First-principles data

| compound | space group | system | functional | remark | result | lab value |
|---|---|---|---|---|---|---|
| Li3NbS3Te | R3m | +2% biaxial strain in the (0001) plane | HSE06 hybrid DFT | - | computed bandgap 3.12 eV | - |
| CsCuSe | #63 | uniaxial [100] strain of -2.4% | optPBE-vdW | - | lowest optical phonon frequency at Γ (imaginary shown as negative) 22.20 cm⁻¹ | - |
| ordered SnGe₁.₅Si₀.₅N₄ | #160 | uniaxial strain ∥ [0001]: +1.5%, transverse dimensions constant | HSE06 hybrid DFT | - | computed smallest valence-to-conduction band gap at the same k-point 2.576 eV | - |
| Br₂Cl₄Cs₂Te | #139 | - | GGA-PBEsol | - | average volume per atom 33.1 Å3/atom | - |
| antiperovskite Mn₃NSn | #221 | - | HSE06 hybrid DFT | - | computed bandgap 0.00 eV | - |
| AuGeO₅Ta | #15 | - | r2SCAN meta-GGA | - | directionally averaged hole effective mass (harmonic mean) 3.640 m0 | - |
| CuIO₂Sr₂ | #166 | - | PET-OMAD-S (machine-learned potential) | - | average volume per atom 23.2 Å3/atom | - |
| CaO₃Ti | #161 | - | SCAN0 | - | computed bandgap 5.46 eV | CaO3Ti (Pnma): band gap 3.62 eV |
| beta-GaN | - | under 12 GPa | r2SCAN meta-GGA | - | Voigt-Reuss-Hill Poisson ratio ν_VRH 0.298; isotropic aggregate V_P 7.780 km/s; speed of sound (shear waves, polycrystal) 4.170 km/s; Debye temperature from elastic constants 626.6 K | GaN (P63mc) at ambient pressure: Poisson's ratio 0.18 (single crystal, 298 K), longitudinal speed of sound 7.8 km/s (from the single-crystal elastic constants), transverse speed of sound 4.444 km/s (single crystal, average of measured single-crystal elastic constants); GaN (wurtzite, P63mc) at ambient pressure: Debye temperature 600 K |
| P₂V | #12 | - | PET-OMAD-S (machine-learned potential) | - | incompressibility 158 GPa | - |
| MgSiO3 post-perovskite | Cmcm | +2% uniaxial strain along [010], other dimensions held | HSE06 hybrid DFT | - | computed bandgap 6.78 eV | unstrained MgSiO3 (enstatite, Pbca): band gap 8.8 eV (300 K, normal-incidence specular reflectance) |
| HgZn2Sn2Te5 | Imm2 | - | HISS | doubtful: it relaxed to a cell whose proportions differ from the given one's by over 8% | computed bandgap 0.00 eV | - |
| Cu₃La | #166 | - | PET-OMat-S (machine-learned potential) | - | incompressibility 74 GPa | - |
| Mg₂N₂Zn | #139 | ε_biax = -3.6% in the (100) plane, all other strains zero | r2SCAN meta-GGA | - | E_strained − E_unstrained 39.26 meV per atom; average in-plane stress (σ_xx + σ_yy)/2 (tensile > 0) -15.73 GPa | - |
| ordered Cd₀.₅Hg₀.₅Se | #123 | - | BEEF-vdW | - | enthalpy of formation -0.22 eV/atom | - |
| ordered In₀.₇₅Ga₀.₂₅Te₀.₅Se₀.₂₅S₀.₂₅ | #8 | - | rVV10 | - | incompressibility 24 GPa | - |
| In₂N₆Sc₃Y | #156 | biaxially strained by +1.5% in the (101̄0) plane | HISS | - | lowest optical phonon frequency at Γ (imaginary shown as negative) 74.44 cm⁻¹ | - |
| InO₂PS₂ | #1 | - | MS2 | - | directionally averaged hole effective mass (harmonic mean) 1.393 m0 | - |
| LaMg | #63 | - | HSE06 hybrid DFT | doubtful: it relaxed to a cell whose proportions differ from the given one's by over 8% | electronic density of states near the Fermi level (within about 0.2 eV) 0.947 states/eV per atom; average band velocity magnitude at E_F 3.190 10⁵ m/s | - |
| GaO₄V | #63 | - | SCAN+rVV10 | - | directionally averaged hole effective mass (harmonic mean) 1.745 m0 | - |
| F₄InLa | #15 | - | r2SCAN meta-GGA | - | mean bond length between the La site and its 6 nearest neighbours 2.341 Å | - |
| Rh2NiZn4 | I4/mmm | - | r2SCAN meta-GGA | - | ρ(300 K) 6.4 micro-ohm cm | - |
| MgAu2O4 | I41/a | - | GGA-PBEsol | - | effective mass of electrons 4.23 m0 | - |
| AuIn₃Pd₂ | #164 | - | SevenNet-0 (machine-learned potential) | without LO-TO splitting | highest phonon wavenumber at q = 0 (without LO–TO splitting) 124 cm⁻¹ | - |
| 4H-Ag | P63/mmc | +2% biaxial strain in the (0001) plane | r2SCAN-L | doubtful | E_strained − E_unstrained 6.819 meV per atom | - |
| Cl₆Cs₂RbW | #225 | - | PET-MAD-S 1.6 (machine-learned potential) | - | enthalpy of formation -1.62 eV/atom | - |
| wolframite-type InO₄V | #13 | biaxially strained by +3% in the (001) plane | BEEF-vdW | - | average volume per atom 12.0 Å3/atom | unstrained InO4V (Cmcm): volume 13.53 Å³/atom (diffraction) |
| SnV₂ | #139 | under 3 GPa | MACE-MPA-0 (machine-learned potential) | - | lowest optical phonon frequency at Γ (imaginary shown as negative) 164.0 cm⁻¹ | - |
| MgSrZn₂ | #166 | lattice parameters set to SrMgCu₂ values | HISS | - | electronic density of states near the Fermi level (within about 0.2 eV) 0.422 states/eV per atom; average band velocity magnitude at E_F 6.456 10⁵ m/s | - |
| wurtzite CdS | #186 | under 1.5 GPa | DD-r2SCANH | - | computed smallest valence-to-conduction band gap at the same k-point 2.620 eV | CdS (P63mc) at ambient pressure: band gap 2.5 eV (298 K) |
| ordered Cs₀.₅K₀.₅MgSb₀.₂₅As₀.₇₅ | #107 | biaxially strained by -1.5% in the (001) plane | optB88-vdW | - | average volume per atom 30.1 Å3/atom | - |
| GaMgRu | #47 | - | SCAN | - | average volume per atom 17.7 Å3/atom | - |